Simulation summary

1. Co₂RhTa [P4/mmm, no. 123]: DFT (PBEsol) density 13.34 g/cm³, mean distance to the nearest neighbour 2.598 Å, lattice constant a 3.706 Å, lattice constant c 3.641 Å, mean distance from the Rh site to its 12 nearest neighbours 2.605 Å
2. Li8Te3S [Pm-3m]: DFT (PBEsol) density 3.195 g/cm³, mean distance to the nearest neighbour 2.614 Å, lattice constant a 6.253 Å, mean distance from S to its 8 nearest neighbours 2.566 Å, mean distance from Te to its 8 nearest neighbours 2.758 Å
3. alpha-Ti: DFT (PBEsol) density 4.752 g/cm³, mean distance to the nearest neighbour 2.841 Å, lattice constant a 2.901 Å, lattice constant c 4.590 Å, mean distance from the Ti site to its 12 nearest neighbours 2.871 Å; vs experiment: density 4.506 g/cm³ (hcp, 298 K), a = 2.95, c = 4.681 Å (α (hcp), XRD)
4. CaCSe₃ [R3̄c, no. 167]: DFT (PBEsol) density 3.729 g/cm³, mean distance to the nearest neighbour 2.069 Å, lattice constant a 6.465 Å, lattice constant c 21.33 Å, mean distance from the Se site to its first shell of neighbours 1.855 Å
5. RuZrN [P4/nmm, no. 129]: DFT (PBEsol) density 8.368 g/cm³, mean distance to the nearest neighbour 2.117 Å, lattice constant a 3.002 Å, lattice constant c 9.084 Å, mean distance from the Ru site to its 5 nearest neighbours 2.146 Å
6. NbW₃ [Pm3̄m, no. 221]: DFT (r2SCAN) density 15.94 g/cm³, mean distance to the nearest neighbour 2.874 Å, lattice constant a 4.064 Å, mean distance from the Nb site to its 12 nearest neighbours 2.874 Å
7. HfWSi [P3m1]: DFT (PBEsol) density 12.43 g/cm³, mean distance to the nearest neighbour 2.546 Å, lattice constant a 3.269 Å, lattice constant c 5.635 Å, mean distance from the W site to its 3 nearest neighbours 2.473 Å
8. SnPd₂Lu [Fm3̄m, no. 225]: DFT (PBEsol) density 11.59 g/cm³, mean distance to the nearest neighbour 2.868 Å, lattice constant a 6.622 Å, mean distance from the Lu site to its 8 nearest neighbours 2.868 Å; vs experiment: a = 6.645 Å (diffraction)
9. ZnMg₃O₄ [Pm3̄m, no. 221], -2% biaxial strain parallel to (001): DFT (PBEsol) density 4.550 g/cm³, mean distance to the nearest neighbour 2.072 Å, shortest distance from O to its first shell of neighbours 2.072 Å, longest distance from O to its first shell of neighbours 2.149 Å, strain normal to the (001) plane 1.599 %
10. WCaO₄ [I4₁/amd, no. 141]: DFT (PBEsol) density 5.319 g/cm³, mean distance to the nearest neighbour 1.880 Å, lattice constant a 7.366 Å, lattice constant c 6.627 Å, mean distance from the W site to its 4 nearest neighbours 1.788 Å; vs experiment: WCaO4 (scheelite, I41/a): density 6.1 g/cm³ (single crystal)
11. scheelite-type MoSrO₄ [I4₁/a, no. 88]: DFT (PBEsol) density 4.754 g/cm³, mean distance to the nearest neighbour 1.908 Å, lattice constant a 5.390 Å, lattice constant c 11.91 Å, mean distance from Sr to its 8 nearest neighbours 2.579 Å; vs experiment: density 4.701 g/cm³ (tetragonal, 298 K), a = 5.371, c = 11.964 Å (tetragonal)
12. Nb₂TaTiC₄ [I4̄m2, no. 119]: DFT (PBEsol) density 8.942 g/cm³, mean distance to the nearest neighbour 2.185 Å, lattice constant a 4.416 Å, lattice constant c 8.810 Å, mean distance from the Ti site to its 6 nearest neighbours 2.194 Å
13. Ca₂SO [P4/mmm, no. 123]: DFT (PBEsol) density 2.889 g/cm³, mean distance to the nearest neighbour 2.640 Å, mean distance from S to its 6 nearest neighbours 2.641 Å, mean distance from O to its 6 nearest neighbours 2.641 Å
14. Co₂ZrSi₂ [Fmmm, no. 69]: DFT (PBEsol) density 6.698 g/cm³, mean distance to the nearest neighbour 2.350 Å, mean distance from Zr to its 16 nearest neighbours 2.949 Å
15. cubic BAs [F-43m], -1.2% biaxial strain in the (001) plane: DFT (PBEsol) density 5.306 g/cm³, mean distance to the nearest neighbour 2.058 Å, shortest distance from B to its first shell of neighbours 2.058 Å, longest distance from B to its first shell of neighbours 2.058 Å, strain normal to the (001) plane 0.630 %; vs experiment: unstrained BAs (zincblende, F-43m): density 5.22 g/cm³ (300 K)
16. AlSb [F-43m], +3% uniaxial strain along [001]: DFT (PBEsol) density 4.192 g/cm³, mean distance to the nearest neighbour 2.676 Å, shortest distance from Al to its first shell of neighbours 2.676 Å, longest distance from Al to its first shell of neighbours 2.676 Å, mean transverse strain -0.951 %; vs experiment: unstrained AlSb (cubic, F-43m): density 4.26 g/cm³ (298 K)
17. CuMo [P4/mmm, no. 123]: DFT (r2SCAN) density 9.762 g/cm³, mean distance to the nearest neighbour 2.572 Å, lattice constant a 2.572 Å, lattice constant c 4.102 Å, mean distance from the Mo site to its 12 nearest neighbours 2.685 Å
18. Ca3NSb [Pm-3m], +1.2% uniaxial strain along [001]: DFT (PBEsol) density 3.811 g/cm³, mean distance to the nearest neighbour 2.601 Å, shortest distance from N to its first shell of neighbours 2.396 Å, longest distance from N to its first shell of neighbours 2.429 Å, mean transverse strain -0.194 %
19. W₃Ta₂ [R3̄m, no. 166]: DFT (PBEsol) density 18.55 g/cm³, mean distance to the nearest neighbour 2.740 Å, lattice constant a 4.508 Å, lattice constant c 13.94 Å, mean distance from the W site to its 8 nearest neighbours 2.759 Å
20. B27-TiB: DFT (PBEsol) density 4.683 g/cm³, mean distance to the nearest neighbour 2.070 Å, lattice constant a 6.061 Å, lattice constant b 3.034 Å, lattice constant c 4.526 Å, mean distance from the B site to its 9 nearest neighbours 2.243 Å; vs experiment: density 4.52 g/cm³, a = 6.14, b = 3.06, c = 4.57 Å (polycrystal, Debye-Scherrer X-ray powder diffraction, on the paper's own axes)
21. TiSiO₄ [I4̄m2, no. 119]: DFT (r2SCAN) (remark: doubtful: the cell's symmetry or starting geometry may have kept it from a lower structure) density 1.887 g/cm³, lattice constant a 5.584 Å, lattice constant c 7.899 Å
22. zinc blende CdSe [F4̄3m, no. 216]: DFT (PBEsol) density 5.673 g/cm³, mean distance to the nearest neighbour 2.630 Å, lattice constant a 6.074 Å, mean distance from the Cd site to its 4 nearest neighbours 2.630 Å; vs experiment: density 5.66 g/cm³ (zinc blende), a = 6.05 Å (sphalerite, 298 K)
23. SnAgLi₂ [F4̄3m, no. 216]: DFT (PBEsol) density 5.905 g/cm³, mean distance to the nearest neighbour 2.800 Å, lattice constant a 6.467 Å, mean distance from the Sn site to its 8 nearest neighbours 2.800 Å; vs experiment: a = 6.552 Å (Li2EX series)
24. TiNbHfN₃ [I4mm, no. 107]: DFT (r2SCAN) density 9.287 g/cm³, mean distance to the nearest neighbour 2.141 Å, lattice constant a 3.109 Å, lattice constant c 13.37 Å, mean distance from the Nb site to its 6 nearest neighbours 2.225 Å
25. PtZrGe [F4̄3m, no. 216], uniaxial [110] strain of -2%: DFT (PBEsol) density 10.41 g/cm³, mean distance to the nearest neighbour 2.637 Å, shortest distance from Ge to its first shell of neighbours 2.634 Å, longest distance from Ge to its first shell of neighbours 2.665 Å, mean transverse strain 0.659 %
26. MgCu2-type V₂Zr: DFT (PBEsol) density 6.713 g/cm³, mean distance to the nearest neighbour 2.713 Å, lattice constant a 7.257 Å, mean distance from the V site to its 6 nearest neighbours 2.566 Å; vs experiment: density 6.4 g/cm³, a = 7.439 Å (C15)
27. VWHfC₂ [R3m, no. 160]: DFT (PBEsol) density 12.31 g/cm³, mean distance to the nearest neighbour 2.118 Å, lattice constant a 3.078 Å, lattice constant c 21.56 Å, mean distance from the W site to its 3 nearest neighbours 2.078 Å
28. Ge, -1.5% biaxial strain parallel to (001): DFT (PBEsol) density 5.390 g/cm³, mean distance to the nearest neighbour 2.441 Å, shortest distance from Ge to its first shell of neighbours 2.441 Å, longest distance from Ge to its first shell of neighbours 2.441 Å, strain normal to the (001) plane 1.130 %; vs experiment: unstrained Ge (α, Fd-3m): density 5.32 g/cm³
29. GaSc₂N₃ [I4/mmm, no. 139]: DFT (r2SCAN) density 5.121 g/cm³, mean distance to the nearest neighbour 2.149 Å, lattice constant a 3.148 Å, lattice constant c 13.20 Å, mean distance from the Ga site to its 6 nearest neighbours 2.201 Å
30. AgIr₃ [P4/mmm, no. 123]: DFT (PBEsol) density 19.36 g/cm³, mean distance to the nearest neighbour 2.683 Å, lattice constant a 2.726 Å, lattice constant c 7.902 Å, mean distance from the Ir site to its 12 nearest neighbours 2.729 Å
31. VYO₄ [I4₁/amd, no. 141]: DFT (PBEsol) density 4.290 g/cm³, mean distance to the nearest neighbour 1.806 Å, lattice constant a 7.108 Å, lattice constant c 6.246 Å, mean distance from Y to its 8 nearest neighbours 2.353 Å; vs experiment: density 4.22 g/cm³ (298 K), a = 7.105, c = 6.29 Å (wakefieldite)
32. BeTe [F-43m], +3.6% biaxial strain in the (110) plane: DFT (PBEsol) density 4.864 g/cm³, mean distance to the nearest neighbour 2.452 Å, shortest distance from Te to its first shell of neighbours 2.452 Å, longest distance from Te to its first shell of neighbours 2.499 Å, strain normal to the (110) plane -1.524 %; vs experiment: unstrained BeTe (zincblende, F-43m): density 5.09 g/cm³ (calculated (X-ray) density)